First-principles data

Task: estimate the r2SCAN+U result for CuMn2O4 [P-1].
Answer: density 5.19 g/cm^3 and ΔE vs. competing phases 55 meV atom⁻¹
As measured, CuMn2O4 (Fd-3m) has a density of 5.01 g/cm³.

Task: estimate the r2SCAN+U result for RuCo3Y4O14 [R-3m].
Answer: magnetic moment per atom 0.00 μB per atom

Q: What does r²SCAN give for WMgSrBaO6 [F-43m]?
A: The ΔEf is -3.00 eV atom⁻¹.

Task: estimate the r2SCAN+U result for MnFe6In3GaTiO18 [Pnn2].
Answer: maximum local magnetic moment 4.25 μ_B and energetic preference for ferromagnetism over the lowest-lying alternative ordering -203 meV per magnetic atom

Q: What does r2SCAN+rVV10 give for CrI2 [Cmc2_1]?
A: The maximum local magnetic moment is 3.68 μ_B, the magnetization is 0.00 T and the energetic preference for ferromagnetism over the lowest-lying alternative ordering is -9 meV per magnetic atom.
As measured, it has an ordered moment of 2.95 μB (for Cr, 8 K, time-of-flight neutron powder diffraction).

Q: What does r²SCAN give for InGe2 [P-3m1]?
A: The volume per atom is 24.7 Å³/atom.

Q: What does r2SCAN+rVV10 give for Ga3Se4 [P-1]?
A: The calculated smallest valence-to-conduction band separation at the same k-point is 0.37 eV.

Q: What does r²SCAN give for AlFe9Mo2Lu6 [P-3m1]?
A: The magnetic moment per atom is 0.00 μB per atom.

Task: estimate the PBEsol+DMFT at 600 K with a fixed double counting, paramagnetic result for InTiCo2 [P4/mmm].
Answer: energy gap from paramagnetic DMFT 0.0 eV, m*/m_DFT from DMFT 1.73, DMFT electronic specific heat coefficient per formula unit 18.5 mJ/(mol K²), maximum instantaneous local moment along a single axis (DMFT) 1.59 μ_B and largest long-lived local moment along one axis in paramagnetic DMFT 0.39 μ_B

Q: What does r²SCAN give for Mg4Y2C3Se [P2_1/m]?
A: The volume per atom is 19.2 Å³/atom.

Q: What does a test of r2SCAN's magnetic order (no splitting calculated) give for MnCe2Se4 [P2_1] (remark: not an altermagnet, but too close in energy to one to be ranked)?
A: The average altermagnetic splitting ⟨ΔE⟩ from HSE06 is 0.000 eV.

Task: estimate the r2SCAN+rVV10 result for TiGaBiS5 [C2/m].
Answer: ΔEf -0.87 eV atom⁻¹

Q: What does r²SCAN give for Ru2Cu2O5 [Pna2_1]?
A: The maximum local magnetic moment is 0.55 μ_B, the magnetization is 0.00 T, the absolute DOS spin polarization at EF is 0.00 % and the energetic preference for ferromagnetism over the lowest-lying alternative ordering is -20 meV per magnetic atom.

Task: estimate the r²SCAN result for Mg4SrO5 [Immm].
Answer: ΔEf -2.88 eV atom⁻¹

Task: estimate the r²SCAN result for HfMn3SrN5 [P4/nmm].
Answer: magnetic moment per atom 0.01 μB per atom

Q: What does r²SCAN give for Th2MnN4 [I4/mmm]?
A: The ΔEf is -1.50 eV atom⁻¹.